First-principles data

chalcopyrite AgGaTe2; r2SCAN+rVV10; bulk elastic modulus 49 GPa; vs observed: bulk modulus 41.2 GPa (by x-ray diffraction under pressure, on a powder)
orthorhombic CaVO3; r2SCAN+U; bulk elastic modulus 186 GPa